First-principles data

Crystal & Symmetry & Case & Method & Remark & Result & measured \\
\hline
CuLiSe & F-43m, No. 216 & - & mBJ & - & mean electron effective mass 0.22 electron masses & - \\
LaGaSe2 & P21 & +2% biaxial strain in the (001) plane & PBEsol & - & lowest optical phonon at the zone centre (negative if imaginary) 40.10 cm⁻¹ & - \\
BaO3Sn & R-3, No. 148 & - & HSE06 & - & volume 16.1 Å³ per atom & BaO3Sn (Pm-3m): volume = 13.87 Å³/atom (diffraction) \\
As3BiIn4 & P-43m, No. 215 & - & HSE06 & without LO-TO splitting & highest zone-center phonon frequency 201 cm⁻¹ & - \\
Rb2SSb2SeTe2 & P1, No. 1 & - & MS-B86bl & - & formation energy -0.61 eV per atom & - \\
Al2AsS3Sc2 & Imm2, No. 44 & - & r²SCAN & - & density 3.575 g/cm³; mean distance to the nearest neighbour 2.567 Å; lattice constant a 5.181 Å; lattice constant b 5.323 Å; lattice constant c 10.61 Å; mean distance from Sc to its 6 nearest neighbours 2.649 Å & - \\
HfSe2 & P21/c & - & r²SCAN & - & volume 23.3 Å³ per atom & - \\
AlAsGa4N4 & I-4m2, No. 119 & - & PBEsol & - & density of states within about 0.2 eV of the Fermi level 0.092 states/eV per atom; shear modulus (Hill average) 69.01 GPa; Young's modulus (Hill average) 179.4 GPa; elastic constant C11 251.4 GPa; elastic constant C12 88.58 GPa; elastic constant C13 119.3 GPa & - \\
Ag2O7Sb2 & C2/m, No. 12 & - & r2SCAN+rVV10 & - & volume 14.0 Å³ per atom & - \\
AlGaLa2Zn2 & Cm, No. 8 & - & r²SCAN & - & density of states within about 0.4 eV of the Fermi level 0.512 states/eV per atom; highest zone-centre vibration of the computed cell 264.5 cm⁻¹; energy of mixing from LaZnAl and LaZnGa in the Imm2 structure 1.136 meV/atom & - \\
CaFO4Ru & C2/m, No. 12 & - & HSE06 & doubtful & calculated band gap 1.34 eV & - \\
NbW2C2N & Amm2 & - & PBEsol & - & lowest optical phonon at the zone centre (negative if imaginary) 195.7 cm⁻¹; electron-phonon coupling constant λ 0.114; electrons' mean free path at 300 K 23.88 nm & - \\
Zr6IrPd & I4/mmm & - & MS-B86bl & - & density of states within about 0.2 eV of the Fermi level 0.884 states/eV per atom & - \\
Ca3O4Pt & I4/mmm, No. 139 & - & MACE-MPA-0 (machine-learned potential) & - & elastic constant C11 265.8 GPa; elastic constant C12 106.5 GPa; elastic constant C13 9.83 GPa; elastic constant C33 142.6 GPa; elastic constant C44 -28.34 GPa & - \\
CaO8SnSrTi2 & Cm, No. 8 & - & PBEsol & doubtful & hole mass (harmonic mean over directions) 2.658 m_e & - \\
AlMg4Pd & I422, No. 97 & - & PBEsol & - & resistivity at 300 K 7.7 μΩ cm & - \\